{"formula": "Au4HgIn3", "sg": "Pmm2", "xc": "r2SCAN+rVV10", "elastic shear modulus [GPa]": 14, "tensile modulus [GPa]": 39}
{"formula": "SrZnSnSe4", "sg": "Ama2", "xc": "r²SCAN", "magnetization M [μB per atom]": 0.00}
{"formula": "MoF3", "sg": "R-3c", "xc": "HSE", "theoretical bandgap [eV]": 4.03}
{"formula": "Ba2ZnTeO6", "sg": "Fm-3m", "case": "temperature: 300", "xc": "HSE", "κL along c at 300 K (HSE06, phonon BTE) [W/m-K]": 3.76}
{"formula": "ScRuZn2", "sg": "I4/mmm", "xc": "phonons alone in r2SCAN, at 300 K", "electronic mean free path ℓ at T = 300 K from r²SCAN, with any spin–orbit coupling correction included [nm]": 8.9, "ρph(300 K) [μΩ-cm]": 15.11}
{"formula": "ScCd3", "sg": "P63/mmc", "xc": "r²SCAN", "atomic volume [Å^3/atom]": 21.1, "experimental value": "volume 21.05 Å³/atom (diffraction)"}
{"formula": "Sr2O(CN2)", "sg": "C2/c", "xc": "BSE on r2SCAN", "carbon K-edge XANES linear dichroic signal [Mb]": 19.00, "BSE depth of the lowest-energy C K-edge XAS peak below the CBM [eV]": 3.2}
{"formula": "Ga2AlTe3", "sg": "C2/m", "xc": "r²SCAN", "clamped-ion permittivity ε∞ computed with the r2SCAN functional": 7.81}
{"formula": "chalcopyrite MgGeP2", "xc": "HSE", "lattice contribution to the a-axis thermal conductivity at 300 K (HSE06 + BTE) [W/m-K]": 23.18, "HSE06-BTE κl ∥ b at 300 K [W/m-K]": 23.18, "κL along c at 300 K (HSE06, phonon BTE) [W/m-K]": 26.34, "phonon mean free path at 50% cumulative lattice thermal conductivity at 300 K (BTE, HSE06) [nm]": 209.1, "isotopically pure mean κL at 300 K (HSE06, BTE) [W/m-K]": 25.58, "HSE06-BTE ratio of four-phonon to total scattering for heat-conducting modes at T = 300 K [%]": 6.3}
{"formula": "ZnBeO2", "sg": "Pna21", "xc": "r²SCAN", "clamped-ion permittivity ε∞ computed with the r2SCAN functional": 3.53}
{"formula": "Y2NS", "sg": "R-3m", "xc": "r2SCANh", "D_calc [g/cm^3]": 5.26, "formation energy ΔEcp relative to the most competing phases [meV/atom]": 10}
{"formula": "half-Heusler ZrRhBi", "xc": "r²SCAN", "a-axis lattice thermal conductivity at 300 K (r2SCAN, phonon BTE) [W/m-K]": 12.85, "lattice thermal cond. κ_latt ∥ b (T = 300 K, r2SCAN, Boltzmann eq.) [W/m-K]": 12.85, "lattice thermal conductivity κL in the c direction at 300 K from the phonon BTE with the r2SCAN functional [W/m-K]": 12.85, "phonon mean free path at 50% cumulative lattice thermal conductivity at 300 K (BTE, r2SCAN) [nm]": 87.6, "r2SCAN-BTE orientationally averaged lattice thermal conductivity at 300 K in the isotopically pure limit [W/m-K]": 12.98, "four-phonon contribution to the total scattering rate of heat-carrying phonons at 300 K (BTE, r2SCAN) [%]": 3.5}
{"formula": "PdAu2Pb2", "sg": "R-3m", "case": "spin-orbit: if heavy", "xc": "Eliashberg theory (on r2SCAN's linear response, with PBEsol's spin-orbit correction)", "Tc (isotropic Migdal–Eliashberg) [K]": 1.3, "anisotropic Eliashberg Tc (r2SCAN, with any spin-orbit correction) [K]": 1.3, "electron-phonon mass enhancement parameter λ": 0.66, "r2SCAN logarithmically averaged phonon energy ħω_log, with the spin-orbit coupling correction if any [meV]": 5.6, "γ (r2SCAN, with SOC correction if any) [mJ/(mol K²)]": 8.48, "clean-limit λL (r2SCAN, SOC-corrected where applicable) [nm]": 38}
{"formula": "Nb2Mn3Si", "sg": "P63/mmc", "xc": "r²SCAN", "D_calc [g/cm^3]": 7.66, "formation energy ΔEcp relative to the most competing phases [meV/atom]": 25, "cohesion energy [eV atom⁻¹]": 4.84, "density of states at the Fermi level [per eV per atom]": 0.83}
{"formula": "SrAgTeF", "sg": "P4/nmm", "xc": "r2SCAN+rVV10", "formation enthalpy [eV atom⁻¹]": -2.17}
{"formula": "CaLaPt2P2", "sg": "P-3m1", "xc": "the Boltzmann equation for a metal (on r2SCAN's electron-phonon coupling, with PBEsol's spin-orbit correction)", "electronic mean free path ℓ at T = 300 K from r²SCAN, with any spin–orbit coupling correction included [nm]": 14.1, "phonon-limited electrical resistivity at 300 K (r2SCAN, including any spin-orbit correction) [μΩ-cm]": 20.44, "ρ(300 K) for 8 nm × 8 nm wire (r2SCAN, SOC-corrected where applicable) [μΩ-cm]": 26.7, "τ_Drude (300 K, r2SCAN, SOC-corrected where applicable) [fs]": 16.0, "resistivity along the most resistive direction divided by that along the least resistive (r²SCAN, any spin-orbit correction included)": 55.08, "r2SCAN electron-phonon resistivity at 300 K in the lowest-resistivity direction, including any SOC correction [μΩ-cm]": 13.75}
{"formula": "BaY2ZnO5", "sg": "Pnma", "case": "(011) facet", "xc": "r2SCAN+rVV10", "surface energy σ [J/m^2]": 1.28}
{"formula": "MnCo5Ga4", "sg": "R-3m", "case": "(01-12) facet", "xc": "r²SCAN", "surface energy σ [J/m^2]": 2.29}
{"formula": "Ba2CuScO4", "sg": "P4/mmm", "xc": "r2SCAN+U+rVV10", "elastic shear modulus [GPa]": 38, "tensile modulus [GPa]": 100}
{"formula": "Sc2GeTe4", "sg": "C2/m", "xc": "r2SCANh", "theoretical min. direct gap [eV]": 1.35, "theoretical band gap with SOC [eV]": 0.76, "D_calc [g/cm^3]": 5.33, "formation energy ΔEcp relative to the most competing phases [meV/atom]": 56}
{"formula": "Cs3Cd2F7", "sg": "I4/mmm", "xc": "HSE", "theoretical min. direct gap [eV]": 6.66}
{"formula": "ZnBeTe2", "sg": "I-42d", "case": "temperature: 300", "xc": "Boltzmann equation in r2SCAN+rVV10", "isotropically averaged lattice contribution to the thermal conductivity at 300 K (vdW-corrected r2SCAN) [W/m-K]": 16.8, "smallest eigenvalue of the κL tensor at 300 K (r2SCAN-BTE) [W/m-K]": 15.90, "κL,max/κL,min at 300 K (r2SCAN, BTE)": 1.08, "average phonon broadening relative to mode frequency at 300 K from the BTE with the r2SCAN functional [%]": 0.50, "fractional contribution of intermode tunnelling to κph at T = 300 K from the phonon Boltzmann equation in r2SCAN [%]": 0.86}
{"formula": "YTaB4", "sg": "P6/mmm", "case": "no spin", "xc": "r²SCAN", "formation enthalpy [eV atom⁻¹]": -0.79}
{"formula": "NaBeAs", "sg": "P63/mmc", "case": "temperature: 900, bands: hse06, carriers: holes, doping: 19", "xc": "AMSET without the carriers' screening of phonons (r2SCAN's bands fitted to HSE06's, without spin-orbit coupling)", "thermoelectric power from AMSET for 10¹⁹ holes/cm³ at 900 K [μV K⁻¹]": 501, "peak thermoelectric power factor (PF) for holes calculated with AMSET at 900 K [μW/(cm K²)]": 30.9, "maximum p-type power factor along the best axis at 900 K from AMSET [μW/(cm K²)]": 43.1, "AMSET peak σS² along the most favorable axis divided by σS² along the least favorable axis at equal p-type doping and 900 K": 6.0, "p-type zT_max at 900 K for an assumed κ_lat": 1.19}